DFT results

compound	space group	system	method	remark	result	expt.
Rh	Pm-3m	(211) surface	r2SCAN	perhaps lowered by a distortion	specific surface energy 0.45 J/m^2	-
Na2PdSe2	Cmc21	-	HSE06+D3	-	HSE06 maximum zone-center phonon frequency without the non-analytical term correction 259 cm-1; HSE06 Raman efficiency of the most intense line above 50 cm⁻¹ 640.2 10⁻⁹ per cm and steradian; HSE06 area fraction of the strongest peak in the Raman spectrum 16 %; total Raman scattering efficiency above 50 cm⁻¹ (HSE06, LO modes excluded) 3932.7 10⁻⁹ per cm and steradian	-
Mo2SeS3	P3m1	-	HSE06	-	computed band-gap energy 1.30 eV	Mo2SeS3 (alloy, P63/mmc): optical gap = 1.79 eV (1 layer, photoluminescence)
NbNiB2	Pnma, no. 62	-	r2SCAN	-	shear modulus μ 188 GPa; Young's modulus of elasticity 463 GPa	-
LiNb2O5	Cc, no. 9	-	r²SCAN with the gap of HSE06, with independent particles	-	extinction coefficient κ of the film at a wavelength of 365 nm 0.04; thin-film refractive index (n) at λ = 365 nm 1.86	-
BaSn3	P6_3/mmc, no. 194	-	Eliashberg theory (on r²SCAN's linear response, with PBEsol's spin-orbit correction)	-	ξ_0 (clean limit, r2SCAN + any SOC correction) 310 nm; λ⟨ω²⟩ (r2SCAN, with any SOC correction) 54 meV²; r2SCAN logarithmically averaged phonon energy ħω_log, with the spin-orbit coupling correction if any 7.1 meV	-
double perovskite Sr2ScSbO6	P2_1/c, no. 14	-	r2SCAN	-	computed E_g^dir 4.54 eV	-
SrAg2SnS4	I222, no. 23	-	r2SCAN	-	formation energy per atom -0.87 eV/atom	-